* Cu2GaAlO4 [P-3m1], +0.5% uniaxial strain along [11-20]: PBEsol average volume per atom 10.5 Å^3/atom
* Ca2Cd2AlAs [P-6], -0.5% biaxial strain in the (0001) plane: PET-OMat-S (machine-learned potential) average volume per atom 24.2 Å^3/atom
* HfCo2Si2 [I4/mmm]: TPSS average volume per atom 13.0 Å^3/atom
* In7N5As2 [R3m]: GFN1-xTB (tight binding) average volume per atom 19.0 Å^3/atom
* Ta5MoC6 [C2/m], at 20 GPa: r2SCAN average volume per atom 10.4 Å^3/atom
* In2GaAlP4 [Pmm2]: LDA average volume per atom 22.2 Å^3/atom
* CoNiGeSi [P21], +1% biaxial strain in the (001) plane: PET-OMat-S (machine-learned potential) average volume per atom 12.0 Å^3/atom
* ordered Ta0.5Nb0.5N [Imm2]: rev-vdW-DF2 average volume per atom 10.9 Å^3/atom
* BaSr2Ru3O9 [P4/mmm], -1% biaxial strain in the (100) plane: PBEsol average volume per atom 12.1 Å^3/atom
* InB2N3 [P6_3/mcm]: LDA average volume per atom 11.9 Å^3/atom
* ScGe2SbTe5 [P3m1], -3% biaxial strain in the (0001) plane: rev-vdW-DF2 average volume per atom 28.1 Å^3/atom
* PbHg4S5 [Imm2]: PBE average volume per atom 28.6 Å^3/atom
* CoFe7B4 [Cmm2]: PET-OMat-S (machine-learned potential) average volume per atom 9.0 Å^3/atom
* Ni3Sn2Bi2 [C2/m], +1.5% biaxial strain in the (001) plane: LDA average volume per atom 18.7 Å^3/atom
* MnP-type nickel monosilicide [Pnma], -1% uniaxial strain along [010]: PBE average volume per atom 12.2 Å^3/atom; vs measured: unstrained NiSi (Pnma): volume 12.15 Å³/atom (diffraction)
* Ni3Cu3Sn2 [R3m]: PBEsol average volume per atom 13.1 Å^3/atom
* Ge2Ga2O5 [P-3m1], at 1.5 GPa: rev-vdW-DF2 average volume per atom 11.7 Å^3/atom
* CoNiSi4 [R-3m], -1.5% uniaxial strain along [0001]: PET-OMAD-S (machine-learned potential) average volume per atom 12.6 Å^3/atom
* CaPd2Si2 [I4/mmm]: SevenNet-l3i5 (machine-learned potential) average volume per atom 17.7 Å^3/atom
* PbCdSe2 [P3m1]: PBEsol average volume per atom 32.6 Å^3/atom
* Pb3Ti2SnO9 [Cm], -2% uniaxial strain along [001]: MACE-MPA-0 (machine-learned potential) average volume per atom 14.6 Å^3/atom
* Ca3Mn4BiO12 [Pm]: PBE+U average volume per atom 11.3 Å^3/atom
* MgCo4O5 [I-4]: PBEsol average volume per atom 10.9 Å^3/atom
* ordered AlAs0.5Sb0.5 [R3m], -1% biaxial strain in the (11-20) plane: PBE average volume per atom 26.4 Å^3/atom
* Laves phase KBi2: PET-OMat-S (machine-learned potential) average volume per atom 36.8 Å^3/atom
* AgCu4Al5 [C2/m], +1.2% uniaxial strain along [010]: PET-OMat-S (machine-learned potential) average volume per atom 14.8 Å^3/atom
* TbNiB4 [I4/mmm]: PBE average volume per atom 10.1 Å^3/atom
* Mn2RhPd [P4/mmm]: PBE (remark: not the ground state) average volume per atom 14.7 Å^3/atom
* gold dioxide (AuO2) [Fmmm], -1.5% biaxial strain in the (001) plane: LDA average volume per atom 13.8 Å^3/atom
* Ta2NbWC4 [P-6m2]: PBEsol average volume per atom 11.1 Å^3/atom
* Au2CoSn [Fm-3m]: LDA average volume per atom 16.1 Å^3/atom
* Sr2Cu3InO7 [Pmmm], +1% uniaxial strain along [001]: PBE average volume per atom 12.7 Å^3/atom